First-principles data

According to DFT (r2SCAN), cubic zirconium iron carbide (ZrFe<sub>2</sub>C) [Fm-3m, No. 225] (remark: doubtful: it includes the strain energy of another functional's geometry) has a heat of formation of 1.02 eV atom⁻¹.
At the rev-vdW-DF2 level, monoclinic In<sub>3</sub>Ga<sub>3</sub>S<sub>2</sub>Se<sub>4</sub> [Cm, No. 8] (-3% uniaxial strain along [100]) shows a hole effective mass (harmonic mean over directions) of 0.121 m₀, a strain energy of 2.384 meV/atom and a uniaxial normal stress (compression negative) of -0.932 GPa.
According to GFN1-xTB (tight binding), trigonal HfSi<sub>4</sub>C<sub>5</sub> [P3m1, No. 156] has a cell volume per atom of 12.3 Å^3/atom.
According to DFT (r2SCAN), ZrO2 [Pca21] has a calculated min. direct gap of 4.520 eV. Experimentally, ZrO2 (monoclinic, P21/c) has a smallest direct gap of 5.3 eV (electron energy loss spectroscopy).
At the DFT-PBEsol level, hexagonal Ru-Co compound Ru<sub>3</sub>Co [P-6m2, No. 187] (-2% biaxial strain in the (0001) plane) shows a cell volume per atom of 12.3 Å^3/atom.
At the DFT-PBE level, Ca2RuNbO6 [I4/m] shows a magnetic moment of 0.10 μB per atom.
At the PBE0 level, tetragonal ordered Ba<sub>0.5</sub>Sr<sub>0.5</sub>TiO<sub>3</sub> [P4mm, No. 99] (+3% biaxial strain in the (001) plane) shows a calculated bandgap energy of 3.86 eV. In experiments on Ba0.5Sr0.5TiO3 (alloy, Pm-3m), the optical gap is 3.96 eV (film).
According to RPBE, tetragonal Ru-Ni-Al compound RuNiAl<sub>2</sub> [P4/mmm, No. 123] (+1.6% uniaxial strain along [001]) has a lowest zone-centre optic mode frequency (negative when imaginary) of 153.2 cm⁻¹.
According to hybrid DFT (HSE06), SrTiO3 [Amm2] (+0.8% uniaxial strain along [100]) (remark: doubtful: the cell may not be fully relaxed) has a calculated min. direct gap of 3.773 eV. Experimentally, unstrained SrTiO3 (Pm-3m) has a smallest direct gap of 3.85 eV (spectroscopic ellipsometry at room temperature).
At the DFT-PBE level, rhombohedral lead cadmium selenide (PbCdSe<sub>2</sub>) [R-3m, No. 166] shows an electron band mass of 0.20 m₀.
At the DFT-PBEsol level, SiGe [Imm2] shows a bulk modulus of 81 GPa.
At the DFT-PBEsol level, a sheet of KBiCl4 shows a hole effective mass (harmonic mean over directions) of 4.581 m₀.